Simulation summary

Crystal	Symmetry	System	Functional	Remark	Calculated band gap [eV]	measured
ordered V3Mo0.5W1.5	Amm2, No. 38	on the lattice of Nb6MoW3	HISS	-	0.00	-
Ga4S4TeSe	Imm2	-	mBJ	-	2.94	-
NiAs-type MgSe	P63/mmc	+1% biaxial strain in the (0001) plane	HSE06 hybrid DFT	-	3.30	unstrained MgSe (zinc blende, F-43m): band gap = 4.05 eV (300 K)
BeCd3S2Se2	R3m, No. 160	+1% biaxial strain in the (10-10) plane	BEEF-vdW	-	0.70	-
Fr4Au4Se3S	Imm2	at 4.5 GPa	HSE06 hybrid DFT	-	2.42	-
CeSnO4	P4/mmm, No. 123	-1.5% biaxial strain in the (001) plane	LMBJ	-	2.08	-
SrAuF5	P-1	-	evGW0@PBEsol	-	7.13	-
Ba2SrSO6	Fm-3m, No. 225	at 1.5 GPa	sX-LDA	-	5.43	-
Ba3Lu2Se6	I4/mmm	-	HSE06 hybrid DFT	-	2.00	-
B7N4P3	I-4m2, No. 119	-	HSE06 hybrid DFT	-	1.62	-
Hf3SnO8	P-43m	-	SOGGA11	-	4.37	-
ZnAl2O4 spinel	Fd-3m	-1.5% biaxial strain in the (001) plane, other dimensions held	HSE06 hybrid DFT	-	6.24	-
InSnSb	F-43m	on the lattice of AgSnSb	OFR2	-	0.00	-
Ca2ZnAl	Cmcm	-	r2SCAN meta-GGA	-	0.00	-
V2InC	P63/mmc, No. 194	-	r2SCAN+rVV10	-	0.00	-
LaTiNO2	I212121, No. 24	-	SCAN0	-	3.21	-
V4WRu	Cmmm	-1% biaxial strain in the (001) plane	HSE06 hybrid DFT	-	0.00	-
TiGeO4	I-4m2	1 + 1 superlattice	GW (G0W0 from PBE)	-	4.33	-
ordered Ga0.5Al0.5N	P-4m2, No. 115	-	r2SCANh	-	3.98	-
ordered WGe0.5Si1.5	P4/mmm, No. 123	-	optB88-vdW	-	0.00	-
CaFeOS	Cmc21	-	r2SCAN0	-	3.90	CaFeOS (polar hexagonal layered, CaZnOS type, P63mc): band gap = 1.43 eV (powder, diffuse reflectance UV-visible spectroscopy)
Sr2AgCuSe4	C2/m, No. 12	-	r2SCAN meta-GGA	doubtful: so small a gap may close between the k-points	0.06	-
SrThF6	Fm-3m, No. 225	-	HSE06 hybrid DFT	-	8.71	-
BaCaBiTaO6	R3, No. 146	-	HSE06 hybrid DFT	-	4.04	-
SnS2	P42/nmc, No. 137	-	HSE06+D3(BJ)	-	2.13	SnS2 (2H): band gap = 2.18 eV
Hg5SSeTe3	R3m, No. 160	+2% uniaxial strain along [0001]	HSE06 hybrid DFT	-	0.00	-
In7As2Sb5	R3m, No. 160	-	HISS+SOC	-	0.00	-
NiZnTe	P4/nmm, No. 129	-	r2SCAN+rVV10	-	0.00	-
Al2TeSe4	I4/m, No. 87	at 1.5 GPa	LDA+SOC	-	1.23	-
TaSbO5	P4/n, No. 85	-	HSE06 hybrid DFT	-	3.98	-
PdCuZn4	C2/m, No. 12	-	HSE06 hybrid DFT	-	0.00	-
InGa2P3	Cc, No. 9	-	r2SCAN meta-GGA	-	1.78	-